r2SCAN meta-GGA predicts that tetragonal TiAl$_{2}$MgO$_{6}$ in P4/mmm (remark: doubtful) has an effective mass of electrons of 1.01 m_e. DFT-LDA predicts that trigonal SnCd$_{2}$MgO$_{4}$ in P3m1 (remark: doubtful: it includes the strain energy of another functional's geometry) has a formation energy from the elements of -1.59 eV per atom. r2SCAN meta-GGA gives tetragonal SrCl$_{2}$ in P4$_{2}$/mnm a highest zone-center phonon frequency of the computed cell of 233.3 cm-1 and a relative energy vs. the Pnnm polymorph of 1.12 meV/atom. HSE06 hybrid DFT predicts that tetragonal Al$_{2}$GaInSb$_{4}$ in P-4m2 has a calculated minimum direct energy gap of 0.977 eV. DFT (PBE) predicts that orthorhombic SbGa$_{2}$PAs$_{2}$ in Imm2 has a min. optical phonon freq. at Γ (imag. as negative) of 42.15 cm-1. As measured, ScAu2 (I4/mmm) has a melting point of 1865 K (polycrystal, high-temperature DTA). DFT (PBEsol) gives ScAu2 in I4/mmm a N(E) within ~0.2 eV of E$_{F}$ of 0.354 states/eV per atom, an average Fermi velocity of 5.748 10⁵ m/s and a melting temperature T$_{m}$ of 1698 K. DFT (PBE) gives CuPt-ordered In2AsSb in R3m an average volume per atom of 33.0 Å^3/atom. When BP (F-43m) is measured, the shear modulus is 157 GPa (polycrystal, derived from nanoindentation modulus and X-ray bulk modulus), the Young's modulus is 324 GPa, the C11 is 315 GPa (cubic, single crystal, 298 K), the C12 is 83 GPa (single crystal, picosecond interferometry at room temperature) and the C44 is 160 GPa (293 K). DFT (PBE) predicts that zinc-blende BP in F-43m has a Hill shear modulus of 162.6 GPa, a Hill Young's modulus E$_{H}$ of 365.1 GPa, an elastic stiffness coefficient c$_{11}$ of 339.2 GPa, an elastic stiffness coefficient c$_{12}$ of 72.22 GPa and an elastic stiffness coefficient c$_{44}$ of 185.5 GPa. DFT (PBE) gives tetragonal NbScCa$_{2}$O$_{6}$ in P4/mmm an average volume per atom of 13.1 Å^3/atom. PET-MAD-S 1.6+D3(BJ) (machine-learned potential) predicts that a sheet of CuTe2Cl (+1.2% biaxial strain in its plane) has a strain energy per atom of 1.172 meV/atom and a mean normal membrane stress (tension positive) of 0.299 N/m. DFT (PBEsol) gives hexagonal CdTe a min. optical phonon freq. at Γ (imag. as negative) of 26.34 cm-1. PET-OMat-S (machine-learned potential) predicts that orthorhombic SnHfO$_{4}$ in Cmmm has an average volume per atom of 12.7 Å^3/atom. DFT (PBEsol) gives tetragonal Nb$_{2}$HfN$_{3}$ in P4/mmm (P = 1.5 GPa) a N(E) within ~0.4 eV of E$_{F}$ of 0.433 states/eV per atom. As measured, Fe (Im-3m) has a volume of 11.73 Å³/atom (diffraction). r2SCAN meta-GGA predicts that epsilon-Fe has an average volume per atom of 9.9 Å^3/atom. PBE0@PBE gives δ-CsPbI3 in Pnma a calculated minimum direct energy gap of 3.890 eV. Experimentally, KAlSiO4 (P63) has a volume of 14.35 Å³/atom (diffraction). SevenNet-l3i5 (machine-learned potential) predicts that kalsilite (KAlSiO4) in P63 has an average volume per atom of 15.0 Å^3/atom.